First-principles data

Q: What does revPBE give for orthorhombic YCu2 (space group #74)?
A: The elastic constant C33 is 112 GPa, the elastic constant C44 is 14.8 GPa and the elastic constant C66 is 15.6 GPa.

Q: What does r²SCANh give for cotunnite-type PbBr2 (space group #62) (cell and ions relaxed in r2SCAN+rVV10)?
A: The computed least direct gap is 4.27 eV.
In the lab, PbBr2 (Pnma) shows a band gap of 4.23 eV (from exciton spectrum).

Q: What does HSEsol give for triclinic K2Mo2O7 (space group #2)?
A: The static dielectric constant is 10.9.
When K2Mo2O7 (P-1) is measured, the static permittivity is 7.5 (ceramic, microwave, conventionally sintered).

Q: What does PBEsol give for pyrite-type RhSe2?
A: The formation energy is -0.46 eV/atom.

Q: What does MS2 give for rock-salt RbH (space group Fm-3m)?
A: The formation energy is -0.25 eV/atom.
As measured, it has a formation enthalpy of -13 kcal/mol, or -0.282 eV/atom (rock-salt).

Task: estimate the r²SCAN0 result for cerussite (PbCO3).
Answer: volume 13.3 Å³/atom
In experiments on it, the volume is 13.54 Å³/atom (diffraction).

Task: estimate the revPBE+D3 result for NaBa4Sb3O12 (space group Im-3m).
Answer: formation energy -2.16 eV/atom

Q: What does optB88-vdW give for wolframite InTaO4?
A: The bulk modulus is 174 GPa.
In experiments on it, the bulk modulus is 179 GPa (powder, X-ray diffraction under pressure).

Task: estimate the RPBE result for Ba2YInTe5 (space group Cmc21).
Answer: lattice constant a 4.630 Å, lattice constant b 21.047 Å and lattice constant c 14.555 Å
Measurements on it find a = 4.514, b = 20.087, c = 14.093 Å (153 K, diffraction, on the paper's own axes).

Q: What does HSEsol give for monoclinic K2AgIn3Se6 (space group #15)?
A: The lattice constant a is 11.684 Å, the lattice constant b is 11.666 Å, the lattice constant c is 21.176 Å and the cell angle β is 98.19 degrees.

Q: What does SCAN give for hexagonal Sc2Al (space group #194)?
A: The magnetic moment is 0.28 μB/atom.

Task: estimate the r2SCAN result for B11 TiAg (space group #129).
Answer: volume 17.2 Å³/atom
In the lab, TiAg (P4/mmm) shows a volume of 17.17 Å³/atom (diffraction).

Q: What does r²SCANh give for α-WCl6?
A: The formation energy is -1.02 eV/atom.
Experimentally, it has a formation enthalpy of -602.5 kJ/mol (298 K).

Q: What does PBE+D3 give for beta-NaFeO2-type LiGaSe2?
A: The lattice constant a is 6.843 Å, the lattice constant b is 8.162 Å and the lattice constant c is 6.546 Å.
When it is measured, a = 6.832, b = 8.237, c = 6.535 Å (diffraction, on the paper's own axes).

Q: What does AM05 give for Cs2SnI6 (space group Fm-3m) (remark: without LO-TO splitting)?
A: The highest zone-center phonon is 157 cm-1.

Task: estimate the optB86b-vdW result for rutile NiF2 (space group P42/mnm).
Answer: spin moment of Ni 1.59 μB
Experimentally, it has an ordered moment of 2 μB (rutile, for Ni).